Q: What does SevenNet-l3i5 (machine-learned potential) give for Pt$_{2}$Si (diplatinum silicide) in I4/mmm (1.5 GPa) (remark: doubtful: this method may have relaxed the cell to another structure than the given one; without LO-TO splitting)?
A: The highest-frequency Γ mode without LO–TO splitting is 286 cm-1.

Q: What does GGA-PBE give for rock salt sodium bromide in Fm$\bar{3}$m (remark: without LO-TO splitting)?
A: The highest-frequency Γ mode without LO–TO splitting is 121 cm-1.
As measured, NaBr (Fm-3m) has a highest zone-centre phonon of 135 cm⁻¹ (film, far-infrared transmission).

Task: estimate the GGA-PBEsol result for ZrSiC$_{2}$ in P3m1 (remark: without LO-TO splitting).
Answer: highest-frequency Γ mode without LO–TO splitting 766 cm-1

Task: estimate the PET-OMat-S (machine-learned potential) result for RhCuAl$_{2}$ in P4/mmm (remark: without LO-TO splitting).
Answer: highest-frequency Γ mode without LO–TO splitting 345 cm-1

Task: estimate the PET-MAD-S 1.6 (machine-learned potential) result for TiNb$_{2}$CN$_{2}$ in I4/mmm (remark: without LO-TO splitting).
Answer: highest-frequency Γ mode without LO–TO splitting 691 cm-1

Task: estimate the GGA-PBEsol result for delafossite copper gallium oxide in R$\bar{3}$m (remark: without LO-TO splitting).
Answer: highest-frequency Γ mode without LO–TO splitting 705 cm-1
In experiments on it, the highest zone-centre phonon is 729 cm⁻¹ (rhombohedral delafossite, Raman spectroscopy).

Q: What does GGA-PBE give for fluorite-type PtGa$_{2}$ (applied [110]–[001] shear of +2.25%) (remark: without LO-TO splitting)?
A: The highest-frequency Γ mode without LO–TO splitting is 166 cm-1.

Q: What does GGA-PBEsol give for rock salt magnesium selenide in Fm$\bar{3}$m (remark: without LO-TO splitting)?
A: The highest-frequency Γ mode without LO–TO splitting is 191 cm-1.